{"formula": "tetragonal MgBeGe2As4", "sg": "I-4", "xc": "rVV10", "calculated band-gap energy [eV]": 0.33}
{"formula": "hexagonal ErSi2", "sg": "P6/mmm", "xc": "DFT (PBEsol)", "remark": "not the ground state", "calculated band-gap energy [eV]": 0.00}
{"formula": "rhombohedral CaZnBr2", "sg": "R-3m", "xc": "r²SCAN+rVV10+SOC", "calculated band-gap energy [eV]": 2.63}
{"formula": "orthorhombic VCu2", "sg": "Immm", "xc": "vdW-DF-cx", "calculated band-gap energy [eV]": 0.00}
{"formula": "TaAl2", "sg": "P4/nmm", "xc": "hybrid DFT (HSE06)", "calculated band-gap energy [eV]": 0.00}
{"formula": "HfNb2Se6", "sg": "P-31m", "xc": "HSE06+D3(BJ)", "calculated band-gap energy [eV]": 0.00}
{"formula": "cubic CaMnCr4Se8", "sg": "F-43m", "case": "ε_[111] = -1%, uniaxial", "xc": "HISS", "calculated band-gap energy [eV]": 1.57}
{"formula": "B3N2P", "sg": "C222", "xc": "hybrid DFT (HSE06)", "calculated band-gap energy [eV]": 2.41}
{"formula": "rhombohedral Ge3Sb2SeTe5", "sg": "R3m", "xc": "hybrid DFT (HSE06)", "calculated band-gap energy [eV]": 0.00}
{"formula": "Si7C", "sg": "Cm", "xc": "DFT (PBEsol)", "calculated band-gap energy [eV]": 0.00}
{"formula": "cubic VZn3", "sg": "Fm-3m", "xc": "AM05", "calculated band-gap energy [eV]": 0.00}
{"formula": "heazlewoodite-type Ni3Se2", "xc": "WC", "calculated band-gap energy [eV]": 0.00}
{"formula": "tetragonal InAu5Al", "sg": "P4/mmm", "xc": "DFT (LDA)", "calculated band-gap energy [eV]": 0.00}
{"formula": "A15 Nb3Pt", "xc": "OFR2", "calculated band-gap energy [eV]": 0.00, "experiment": "band gap = 0 eV (A15, a metal, no gap)"}
{"formula": "tetragonal ZrTi2Ru", "sg": "P4mm", "xc": "hybrid DFT (HSE06)", "calculated band-gap energy [eV]": 0.00}
{"formula": "tetragonal GaAl6P7", "sg": "I-4m2", "xc": "r²SCAN+rVV10", "calculated band-gap energy [eV]": 1.84}
{"formula": "trigonal CoNiCuSn2", "sg": "P3m1", "case": "(11-20) in-plane biaxial strain of +2%", "xc": "hybrid DFT (HSE06)", "calculated band-gap energy [eV]": 0.00}
{"formula": "orthorhombic MgSnZn2O4", "sg": "Pmm2", "xc": "DFT (PBEsol)", "calculated band-gap energy [eV]": 0.00}
{"formula": "rhombohedral Sr2AuO2Br", "sg": "R-3m", "xc": "hybrid DFT (HSE06)", "calculated band-gap energy [eV]": 3.77}
{"formula": "ZnGa2GeN4", "sg": "I-42m", "case": "+4.5% biaxial strain in the (001) plane", "xc": "HSE03", "calculated band-gap energy [eV]": 2.32, "experiment": "unstrained ZnGa2GeN4 (alloy, P63mc): band gap = 3.02 eV"}
{"formula": "trigonal Al3NPAs", "sg": "P3m1", "xc": "hybrid DFT (HSE06)", "calculated band-gap energy [eV]": 0.20}
{"formula": "tetragonal Ir2Ni4In2BC", "sg": "I4/mmm", "xc": "DFT (LDA)", "calculated band-gap energy [eV]": 0.00}
{"formula": "Ga4C3", "sg": "R-3m", "case": "+0.8% biaxial strain in the (0001) plane", "xc": "hybrid DFT (HSE06)", "calculated band-gap energy [eV]": 1.14}
{"formula": "CrWCl6", "sg": "R-3", "xc": "hybrid DFT (HSE06)", "remark": "not the ground state; doubtful", "calculated band-gap energy [eV]": 0.65}